DFT results

SrSiO3 (Pm-3m), Hf substituting for Sr, 1 in 8 by HSE12s (remark: doubtful: the moment doesn't fit the electron count, so bands are partly filled on this k-mesh) → calculated widest gap near the Fermi level 3.353 eV, calculated gap between filled and empty levels 0.000 eV, net spin moment of the cell 1 μB, largest spin moment on one atom 0.085 μB
Li2ZnGeSe4 (Pc), substitutional Sb on the Se site (site 3 of 4), site fraction 1/16 by PBEsol (remark: doubtful) → calculated widest gap near the Fermi level 0.755 eV [lab value: undoped Li2ZnGeSe4 (monoclinic, Pc): band gap 1.86 eV]
ordered Sc0.75In0.125Al0.125N (P-42m) by PBE0-1/3 → calculated widest gap near the Fermi level 4.753 eV, calculated gap between filled and empty levels 4.753 eV
In2AlP3 (C222), neutral missing P atom (next to 1 Al and 3 In), 24-atom supercell by HSE06 (remark: doubtful) → calculated widest gap near the Fermi level 0.752 eV, net spin moment of the cell 0.255 μB, largest spin moment on one atom 0.029 μB
GdAlO3 perovskite (Pnma), substitutional Cd on the Al site, 25% Cd doping by N12-SX → calculated widest gap near the Fermi level 5.621 eV, calculated gap between filled and empty levels 0.651 eV, net spin moment of the cell 27 μB, largest spin moment on one atom 6.834 μB [lab value: undoped GdAlO3 (Pnma): optical gap 7.08 eV (host exciton energy)]
cation-ordered rock-salt Li3NbO4 by LMBJ → calculated widest gap near the Fermi level 4.970 eV, calculated gap between filled and empty levels 4.970 eV
InAlPSb (Pmm2) by DD-r2SCANH → calculated widest gap near the Fermi level 0.936 eV, calculated gap between filled and empty levels 0.936 eV
Rb2NaScBr6 (I4/m), neutral missing Br atom (4-fold site), 30-atom supercell by DD-RSH-CAM → calculated widest gap near the Fermi level 3.625 eV, calculated gap between filled and empty levels 2.271 eV, net spin moment of the cell 1 μB, largest spin moment on one atom 0.758 μB